First-principles data

Calculations on Li4AgCl5 (space group #82) with HSE yield a theoretical band gap of 5.45 eV.

With r2SCAN linear response, mean field, we obtain for CaCoN (space group #131) a mean-field Néel temperature by linear response of 1307 K.

Calculations on RbAgCdTe2 (space group #119) with HSEsol yield an energy of formation of -0.68 eV per atom.

With GGA-PBE, we obtain for LaCrGe3 (space group P63/mmc) a largest atomic moment of 1.45 μB, a magnetisation of 0.15 T, a size of the spin polarisation at Fermi level of 63 % and a lead of parallel spins over the best other order of 5.1 meV per magnetic atom. Experiment gives LaCrGe3 (P63/mmc) an ordered moment of 1.4 μB (hexagonal perovskite, for Cr, 5 K, neutron powder diffraction) and a saturation moment per atom of 0.25 μB (hexagonal).

Calculations on pyrite-type NiSe2 with r²SCAN yield a net moment of 0.00 μB per atom.

With HSEsol, we obtain for RbHgSb (space group #187) a theoretical band gap of 0.00 eV.

Calculations on CaCr3O4 (space group #223) with r2SCAN+U yield an energy of formation of -2.26 eV per atom.

With HSE, we obtain for Ba3Tb8C4Cl14 (space group #147) (remark: 4f levels left out) a theoretical least direct gap of 1.58 eV.